Computed values

Calculations on CuInO2 [P3m1] (on the lattice of CuGaO2) with PBE yield a calculated band gap of 0.00 eV. With PBEsol, we obtain for MoPtSi [No. 107] a volume per atom of 14.1 Å^3/atom. With r²SCAN, we obtain for MgCo6Si4Ge2 [No. 156] (under biaxial strain of +1% in the (0001) plane) a volume per atom of 12.2 Å^3/atom. With PBEsol, we obtain for TiTaAl6 [C2/m] a lattice parameter a of 9.367 Å, a unit cell dimension b of 3.817 Å, a unit cell dimension c of 7.639 Å, a mass per unit volume of 5.205 g/cc, an average nearest-neighbor distance of 2.695 Å and a ∠(a, c) of the conventional cell of 114.1 °. With r²SCAN, we obtain for HfZrVN3 [No. 156] (-2.4% (0001) biaxial strain, out-of-plane dimension fixed) (remark: doubtful) an average nearest-neighbor distance of 2.145 Å, a shortest Zr–neighbor distance in the first coordination shell of 2.211 Å and a first-shell Zr bond distance (max.) of 2.265 Å. With SevenNet-l3i5 (machine-learned potential), we obtain for wurtzite gallium antimonide [No. 186] (ε_[11-20] = -1.2%, uniaxial) (remark: without LO-TO splitting) a highest Γ-point phonon frequency of 177 1/cm. As measured, unstrained GaSb (zinc blende, F-43m) has a highest zone-centre phonon of 225.6 cm⁻¹ (Raman scattering). With PBEsol, we obtain for Au3Zn3SnGe [No. 6] an average of the 12 shortest interatomic distances from the Au site of 2.975 Å. With PBE, we obtain for Na2ZnHfO4 [No. 12] ([010], [100] shear strain component = +2.4%) an E_strain of 0.976 meV per atom and a shearing stress (τ) of 1.058 GPa. Calculations on Fe5Co2Ni3 [No. 123] ([001], [110] shear strain component = +1.12%) with MACE-MPA-0 (machine-learned potential) yield an E_strain of 0.454 meV per atom and a shearing stress (τ) of 1.127 GPa. Calculations on BaSi6N8 [Imm2] (+0.5% biaxial strain in the (100) plane) with HSE06@PBE yield a calculated direct band gap of 4.975 eV. Calculations on Y2Sc5AlN8 [No. 123] with PET-MAD-S 1.6 (machine-learned potential) yield a G_Hill of 144.2 GPa, a Young's modulus (Voigt–Reuss–Hill average) of 342.0 GPa, a stiffness matrix element C11 of 354.5 GPa, a stiffness matrix element C12 of 79.54 GPa, a stiffness matrix element C13 of 91.04 GPa and a stiffness matrix element C33 of 402.6 GPa. With PBEsol, we obtain for Hf2WMo3N6 [P3m1] (-1.5% biaxial strain in the (0001) plane) a density of states within about 0.4 eV of the Fermi energy of 0.334 states/eV per atom, an E_strain of 9.945 meV per atom and a mean biaxial stress (tension positive) of -10.43 GPa. Calculations on A-type lanthanum oxide (+3% (0001) biaxial strain, out-of-plane dimension fixed) with PET-OMat-S+D3(BJ) (machine-learned potential) (remark: without LO-TO splitting) yield a highest Γ-point phonon frequency of 419 1/cm. Measurements on unstrained La2O3 (P-3m1) find a highest zone-centre phonon of 408 cm⁻¹ (single crystal, Raman spectroscopy). Calculations on BaSrMnWO6 [No. 216] (pressurized to 16 GPa) with PBEsol yield a largest local spin magnetic moment μ_spin of 1.292 Bohr magnetons. With PBEsol, we obtain for ScSi2TaO8 [No. 119] an electron effective mass m* of 1.65 m0. Calculations on ZrPdNi2Si4 [No. 6] with PET-OMat-S (machine-learned potential) yield a bulk modulus of 137 GPa. Calculations on HfTa5C6 [P-3m1] (-1.2% uniaxial strain along [0001]) with PET-OMat-S (machine-learned potential) yield an E_strain of 1.905 meV per atom and a longitudinal stress in uniaxial tension (+) or compression (−) of -4.541 GPa. With PBEsol, we obtain for HfTi3Si8 [No. 21] (under biaxial strain of +2% in the (001) plane) a first-shell Hf bond distance (max.) of 2.899 Å and a lattice strain perpendicular to the (001) planes of -0.706 %. With PBEsol, we obtain for W2MoO9 [No. 65] (under biaxial strain of -3% in the (001) plane) a lattice parameter a of 7.185 Å, a unit cell dimension b of 12.41 Å, a unit cell dimension c of 3.816 Å, a mass per unit volume of 5.930 g/cc, an average nearest-neighbor distance of 1.872 Å and a shortest W–neighbor distance in the first coordination shell of 1.867 Å. With AM05, we obtain for ZrSiO4 (zirconium silicate) [No. 216] a volume per atom of 23.4 Å^3/atom. Experimentally, ZrSiO4 (I41/amd) has a volume of 10.90 Å³/atom (diffraction). Calculations on WZrS4 [No. 17] with PBE yield a volume per atom of 27.5 Å^3/atom. Calculations on hexagonal close-packed palladium with rev-vdW-DF2 yield a volume per atom of 15.2 Å^3/atom. In the lab, Pd (Fm-3m) shows a volume of 14.75 Å³/atom (diffraction). Calculations on HfZrS3Se [No. 156] (ε_[0001] = +2%, uniaxial) with r2SCAN+rVV10 yield a hole eff. mass (directional harmonic avg.) of 0.330 m0, an E_strain of 0.806 meV per atom and a longitudinal stress in uniaxial tension (+) or compression (−) of 0.610 GPa. With LDA, we obtain for LiRuN [No. 186] (under biaxial strain of +2.4% in the (0001) plane) a calculated direct band gap of 0.999 eV. With PET-MAD-S 1.6 (machine-learned potential), we obtain for CoNiSi4 [No. 12] (ε_[001] = -1.5%, uniaxial) a volume per atom of 12.6 Å^3/atom. With PBE, we obtain for a sheet of BN (boron nitride) (in-plane εxx = εyy = +1%) a calculated band gap of 4.57 eV. With PBE+D3(BJ), we obtain for NbMo3S8 [No. 44] (ε_[100] = -1.6%, uniaxial) (remark: doubtful) a density of states within about 0.4 eV of the Fermi energy of 0.243 states/eV per atom. Calculations on PbSb2O6 (lead metaantimonate) [No. 166] with PBE yield an electron effective mass m* of 2.67 m0. Calculations on Ba2ZrTiSe6 [No. 25] with PET-MAD-S 1.6 (machine-learned potential) yield a ΔEf of -1.79 eV per atom. Calculations on SnCd2Te3 [No. 139] with PBEsol yield a calculated band gap of 0.00 eV. Calculations on Fe6ZnGa [No. 10] with WC yield a net magnetization of 1.70 Bohr magnetons per atom. Calculations on ilmenite-type ZnSnO3 [R-3] (at 4.5 GPa) with LDA yield a volume per atom of 10.9 Å^3/atom.